Simulation summary

optPBE-vdW run on orthorhombic BiAg (Cmcm, no. 63), lattice parameters set to AgSn values finished: electronic DOS in a window of about ±0.2 eV centered on the Fermi energy = 0.400 states/eV per atom, average electron speed at the Fermi level = 9.939 10⁵ m/s
HSE06 run on orthorhombic PtIrMnTi (Pmmm, no. 47) finished: electronic DOS in a window of about ±0.2 eV centered on the Fermi energy = 0.268 states/eV per atom, spin polarization ratio near the Fermi energy = -64.06 %, largest local magnetic moment (spin contribution) = 4.038 μ_B
r²SCAN run on trigonal ZnAs2 (P-3m1, no. 164) finished: electronic DOS in a window of about ±0.2 eV centered on the Fermi energy = 0.340 states/eV per atom, average electron speed at the Fermi level = 9.271 10⁵ m/s
r²SCAN run on cubic Pd6BBi2 (Fm-3m, no. 225) finished: electronic DOS in a window of about ±0.2 eV centered on the Fermi energy = 0.462 states/eV per atom, isotropic shear modulus μ (Hill approximation) = 19.32 GPa, Young's modulus (Voigt–Reuss–Hill average) = 55.29 GPa, c11 = 162.0 GPa, c12 = 118.0 GPa, c44 = 17.73 GPa
LDA run on trigonal Al2Fe3Si (P-3m1, no. 164), ε_biax = +2% in the (0001) plane finished: electronic DOS in a window of about ±0.2 eV centered on the Fermi energy = 0.905 states/eV per atom, spin polarization ratio near the Fermi energy = -44.80 %, largest local magnetic moment (spin contribution) = 0.438 μ_B
rSCAN run on tetragonal Bi2PbMg (P4/mmm, no. 123) finished: electronic DOS in a window of about ±0.2 eV centered on the Fermi energy = 0.446 states/eV per atom, average electron speed at the Fermi level = 9.039 10⁵ m/s
GGA-PBEsol run on tetragonal Mn4LaCaGe4 (P4/mmm, no. 123) finished: electronic DOS in a window of about ±0.2 eV centered on the Fermi energy = 0.684 states/eV per atom, spin polarization ratio near the Fermi energy = -22.63 %, isotropic shear modulus μ (Hill approximation) = 57.06 GPa, Young's modulus (Voigt–Reuss–Hill average) = 144.0 GPa, c11 = 156.9 GPa, c12 = 81.22 GPa
HSE06 run on L10 PtCo, -0.5% [001] uniaxial strain finished: electronic DOS in a window of about ±0.2 eV centered on the Fermi energy = 0.418 states/eV per atom, spin polarization ratio near the Fermi energy = -46.01 %, largest local magnetic moment (spin contribution) = 2.351 μ_B; vs expt.: PtCo (P4/mmm): ordered moment = 1.7 μB (for Co, on a powder)
r2SCAN+SOC run on tetragonal InLa2O2 (I4/mmm, no. 139), ε_biax = -0.8% in the (001) plane finished: electronic DOS in a window of about ±0.2 eV centered on the Fermi energy = 0.826 states/eV per atom, strain energy = 0.589 meV/atom, avg. in-plane stress (+ = tension) = -0.865 GPa
LDA run on tetragonal SnAu (P4/mmm, no. 123) finished: electronic DOS in a window of about ±0.2 eV centered on the Fermi energy = 0.431 states/eV per atom, average electron speed at the Fermi level = 11.96 10⁵ m/s
r²SCAN run on monoclinic Ni2Mg2Si3 (C2/m, no. 12), -1% [100] uniaxial strain finished: electronic DOS in a window of about ±0.2 eV centered on the Fermi energy = 0.277 states/eV per atom, strain energy = 0.883 meV/atom, uniaxial stress (tension positive) = -1.942 GPa
r²SCAN run on CaAuO2 (Cmmm), on the lattice of SrAuO2 finished: electronic DOS in a window of about ±0.2 eV centered on the Fermi energy = 0.055 states/eV per atom, isotropic shear modulus μ (Hill approximation) = 34.05 GPa, Young's modulus (Voigt–Reuss–Hill average) = 86.69 GPa, Voigt-Reuss-Hill Poisson ratio ν_VRH = 0.273, isotropic aggregate V_P = 3.905 km s⁻¹, polycrystalline transverse sound velocity = 2.182 km s⁻¹
v2-sregTM run on HfTi2Se6 (C2/m) finished: electronic DOS in a window of about ±0.2 eV centered on the Fermi energy = 0.097 states/eV per atom
r²SCAN run on rhombohedral Fe3Zn2Ge (R-3m, no. 166), ++− spin pattern finished: electronic DOS in a window of about ±0.2 eV centered on the Fermi energy = 0.599 states/eV per atom, spin polarization ratio near the Fermi energy = -22.62 %, largest local magnetic moment (spin contribution) = 2.445 μ_B
r²SCAN run on rhombohedral NiFeCo2S6 (R3, no. 146), +1.5% [0001] uniaxial strain finished: electronic DOS in a window of about ±0.2 eV centered on the Fermi energy = 0.303 states/eV per atom
LDA run on cubic WCl3 (Pm-3m, no. 221) (remark: doubtful: a missing or small moment may come from starting with too little spin, or none) finished: electronic DOS in a window of about ±0.2 eV centered on the Fermi energy = 0.983 states/eV per atom, average electron speed at the Fermi level = 4.649 10⁵ m/s